Simulation summary

With PBEsol, we obtain for CaHf3N4 (P63/mmc) a volume of 12.0 Å³ per atom. With RPBE, we obtain for the LaPt₆B₂ (101̄0) surface (P6/mmm, #191) an adsorption energy of O by RPBE of -0.32 eV, an adsorption energy of CO by RPBE of -2.05 eV and an adsorption energy of O less that of CO by RPBE of 1.734 eV. When Li2ZnSnS4 (phase not stated) is measured, the density is 3.173 g/cm³ (calculated from X-ray cell). With r2SCAN, we obtain for wurtz-kesterite Li₂ZnSnS₄ a density of 3.16 g/cm³, an energy above competing phases of -23 meV/atom and a cohesive energy of 3.50 eV/atom. Calculations on the Mn₃InN (111) surface (Pm3̄m, #221) with PBEsol yield a surface energy of 1.93 J/m². With r2SCAN, we obtain for Mn5Ni8Sn3 (Pm-3m) a largest atomic moment of 3.96 μB, a magnetisation of 1.26 T, a size of the spin polarisation at Fermi level of 43 % and a lead of parallel spins over the best other order of 40 meV per magnetic atom. With the study of doping limits (r2SCAN+rVV10, against HSE06's band edges), we obtain for AgHg₂InSe₄ (I4̄, #82) a p-type doping limit above the valence-band top of 0.41 eV and a n-type doping limit below the conduction-band bottom of -0.547 eV. Calculations on HgCd₂O₃ (C2/m, #12) with r2SCAN yield a shear modulus of 20 GPa and a Young's modulus of 55 GPa. With r2SCAN, we obtain for PtSc₇B₂₄O₄₈ (P1, #1) a volume of 11.3 Å³ per atom. Calculations on ScTi3N4 (Cmmm) with r2SCAN yield a surface energy of the lowest termination of the easiest face at the N-rich limit of 1.27 J/m² and a work function of the lowest termination of the easiest face at the N-rich limit of 2.24 eV. With r2SCAN, we obtain for LiPa₃O₈ (C2, #5) a calculated band gap of 3.38 eV. Calculations on KZn4Sb3O12 (R3) with r2SCAN, of the electrons alone, at long wavelengths yield a refractive index of 1.934 and a birefringence of 0.016. With r2SCAN, we obtain for Lu₅Ge₃ (P6₃/mcm, #193) a bulk modulus of 84 GPa. With HSE06, we obtain for Cu₂CdO₄ (I4₁/a, #88) a calculated band gap of 1.76 eV. With r2SCAN+rVV10, we obtain for a (210)-oriented surface of rhodium monoarsenide (RhAs) (Pnma, #62) a surface energy of 1.20 J/m². Experiment gives Li2CaGeO4 (I-42m) a volume of 10.89 Å³/atom (diffraction). With HSE06+D3, we obtain for lithium calcium germanate (Li₂CaGeO₄) (I4̄2m, #121) a volume of 10.4 Å³ per atom. Experimentally, PrSF (P4/nmm) has an optical gap of 2.6 eV (tetragonal, PbFCl type, diffuse reflectance). With DD-RSH-CAM, we obtain for PrSF (P4/nmm, #129) (remark: 4f levels left out) a calculated band gap of 2.64 eV. With r2SCAN, we obtain for CoRh₂Se₄ (C2/m, #12) a density of 7.41 g/cm³, an energy above competing phases of 34 meV/atom, a cohesive energy of 4.11 eV/atom and a states at Fermi level of 0.02 per eV per atom. Calculations on the Hf₂Ti₃C₄ (312̄) surface (C2/m, #12) (slab: large) with the study of adsorption in BEEF-vdW (on RPBE's structures) yield a spread of the adsorption energy of Cl over BEEF-vdW's ensemble of 0.25 eV. With r2SCAN, we obtain for Zr5Co2 (C2/c) a net magnetic moment of 0.00 μB per atom. With r2SCAN, against HSE06's band edges, we obtain for a hydrogen interstitial defect (Hᵢ) in Ba₂Y₂O₅ (C2/m, #12) a defect's donor level, below the conduction-band bottom of 1.35 eV, a defect's deepest level, from the nearer band edge of 1.35 eV, a defect's acceptor level, above the valence-band top of 3.00 eV and a formation energy of interstitial H⁺ at the valence-band top, from H2 gas of -1.67 eV. Measurements on SrZrSi2O7 (P21/c) find a volume of 13.28 Å³/atom (295 K, diffraction). Calculations on SrZrSi₂O₇ (P2₁/c, #14) with r2SCAN yield a volume of 13.4 Å³ per atom. Calculations on Tl₂Mg(CO₃)₂ (R3̄, #148) with HSE06 yield a calculated band gap of 3.59 eV. Calculations on Mg₂P₂Se₆ (R3̄, #148) with HSE06 yield a calculated band gap of 3.01 eV. Calculations on Ho2Au2In (P4/mbm) with r2SCAN yield a bulk modulus of 93 GPa. With r2SCAN, we obtain for the (11-22) surface of Hf6CO (P-31c) a surface energy of 2.11 J/m². Calculations on the ordered In₀.₅Ga₀.₅N (110) surface (I4̄2d, #122) with r2SCAN+rVV10 yield a surface energy of 1.94 J/m². With HSE06, we obtain for PZT 75/25 (Pb₄Zr₃TiO₁₂) (Pm, #6) a formation energy of -2.49 eV per atom. Calculations on wurtzite-stannite Cu₂CdSiSe₄ with the study of doping limits (r2SCAN+rVV10, against HSE06's band edges) yield a n-type doping limit below the conduction-band bottom of 0.79 eV and a p-type doping limit above the valence-band top of 0.05 eV. With r2SCAN+rVV10, we obtain for Ca₂Sn₃O₈ (C2/m, #12) a formation energy of -2.40 eV per atom. With r2SCAN, we obtain for LiDy₂Pd₅ (I4/mmm, #139) (remark: 4f moments left out) a net magnetic moment of 0.00 μB per atom. Calculations on the Zr₂IrAl₃ (213̄1) surface (R3̄m, #166) with r2SCAN yield a work function of 3.80 eV. With r2SCAN, we obtain for the CoNiGa₂ (110) surface (Fm3̄m, #225) (slab: large) an adsorption energy of H by r2SCAN of -0.20 eV, an adsorption energy of CO by r2SCAN of -1.737 eV and an adsorption energy of H less that of CO by r2SCAN of 1.53 eV.